First-principles data

formula; symmetry; system; functional; remark; result; lab value
galena (lead(II) sulfide); Fm3̄m, no. 225; (110) slab, 4.2 Å film; WC; -; calculated smallest direct gap 1.891 eV; bulk PbS (rocksalt, Fm-3m): smallest direct gap = 0.41 eV (300 K)
1T-hafnium disulphide; -; under -1% of biaxial strain in the (0001) plane; HSE06; -; "calculated widest gap near the Fermi level 1.553 eV; calculated gap between filled and empty levels 1.553 eV"; unstrained HfS2 (1T layered, P-3m1): band gap = 2.0 eV
monoclinic Hf₃Zr₅C₂N₆; Pm, no. 6; -; PET-OMAD-S (machine-learned potential); -; "shear modulus (Hill average) 145.8 GPa; Young's modulus (Hill average) 363.0 GPa; highest zone-centre vibration of the computed cell 631.7 cm⁻¹; energy of mixing from Hf4CN3 and Zr4CN3 in the R-3m structure 1.477 meV/atom; Poisson's ratio (Hill average) 0.244; longitudinal speed of sound in a polycrystal 6.694 km/s"; -
(112̄0)-oriented wurtzite cadmium telluride surface; -; 11.7 Å film; BLYP; -; ionization energy 5.13 eV; CdTe (phase not stated): ionisation energy = 5.78 eV (photothreshold)
rhombohedral Al₂NP; R3̄m, no. 166; neutral antisite phosphorus on the aluminum sublattice (P_Al), 28-atom cell; PBE; -; density of states within about 0.4 eV of the Fermi level 0.192 states/eV per atom; -
MoSSe; -; chlorine-for-selenium substitution (Cl_Se) in a sheet, 25% Cl; r2SCAN; -; "height between the outermost atoms 3.304 Å; mean distance from the doped site to its 3 nearest neighbours 2.526 Å; change in area per atom 0.847 %"; -
B3N2P; P3m1; -; MS2; -; density of states within about 0.4 eV of the Fermi level 0.038 states/eV per atom; -
Hf3WO8; Cmmm; (010) surface, 6.9 Å film; PBE; -; "mean distance to the nearest neighbour 1.989 Å; distance between the film's outermost nuclei 6.180 Å; shortest distance between two atoms 1.861 Å"; -
wurtzite CdSe; P63mc; -; r2SCAN; -; "lattice constant a 4.343 Å; lattice constant c 7.084 Å; density 5.493 g/cm³; mean distance to the nearest neighbour 2.657 Å; shortest distance between two atoms 2.657 Å"; a = 4.31 Å (hP4), density = 5.655 g/cm³ (hexagonal, single crystal, 298 K)
tetragonal SnSiC₂; I4̄2d, no. 122; -; PET-OMat-S (machine-learned potential); -; "elastic constant C44 159.1 GPa; Poisson's ratio (Hill average) 0.197; Vickers hardness (empirical estimate) 18.45 GPa; longitudinal speed of sound in a polycrystal 7.739 km/s; transverse speed of sound in a polycrystal 4.752 km/s; elastic Debye temperature 662.3 K"; -
CsRb3H4; Pm-3m; -; PBE; doubtful: it includes the strain energy of another functional's geometry; formation energy -0.15 eV/atom; -
monoclinic indium gallium aluminum nitride In₂Ga₃Al₃N₈; Pm, no. 6; neutral indium monovacancy (V_In) (site 1 of 2), 32-atom cell; PBE+D3(BJ); doubtful: the moment doesn't fit the electron count, so bands are partly filled on this k-mesh; "calculated widest gap near the Fermi level 0.476 eV; calculated gap between filled and empty levels 0.000 eV"; -
PtSeTe; -; neutral Te vacancy (site 1 of 3) in a sheet, 36-atom cell; LDA; -; work function 5.26 eV; -
orthorhombic yttrium scandium indium nitride YScIn₂N₄; Pmm2, no. 25; -; LDA; -; "mean electronic relative permittivity 9.660; long-wavelength refractive index (mean over directions) 3.108"; -
(100)-oriented tetragonal intermetallic LiAg₃ surface; I4/mmm, no. 139; 7.9 Å film; LDA; -; "mean distance to the nearest neighbour 2.715 Å; distance between the film's outermost nuclei 5.993 Å; shortest distance between two atoms 2.675 Å"; -
trigonal Mo₂SSe₃; P3m1, no. 156; neutral molybdenum monovacancy (V_Mo) (next to 3 S and 3 Se), 24-atom cell; PBE+D3(BJ); -; "mean outward shift of the defect site's first shell of neighbours -0.033 Å; largest shift of a host atom 0.111 Å"; -